DFT results

## Ge₂HfNiSi₂ (space group F222)
DFT-PBE results
calculated density: 7.702 g/cm^3
⟨dNN⟩: 2.687 Å
length of lattice vector a: 5.038 Å
length of lattice vector b: 8.173 Å
unit-cell edge length c: 9.185 Å
average Hf-site bond length (10 nearest neighbors): 2.771 Å

## AlN (space group F-43m), -0.8% biaxial strain in the (110) plane
PBE+D3(BJ) results
computed E_gap: 3.25 eV
observed: unstrained AlN (zincblende, F-43m): band gap = 5.34 eV

## Pd4GeSi3 (space group P21)
DFT-r2SCAN results
mean atomic volume: 15.1 A^3/atom

## tetragonal BaTiO3 (space group P4mm), at 4 GPa
PBEsol+U results
remark: doubtful
mean atomic volume: 12.6 A^3/atom
observed: BaTiO3 (P4mm) at ambient pressure: volume = 12.86 Å³/atom (diffraction)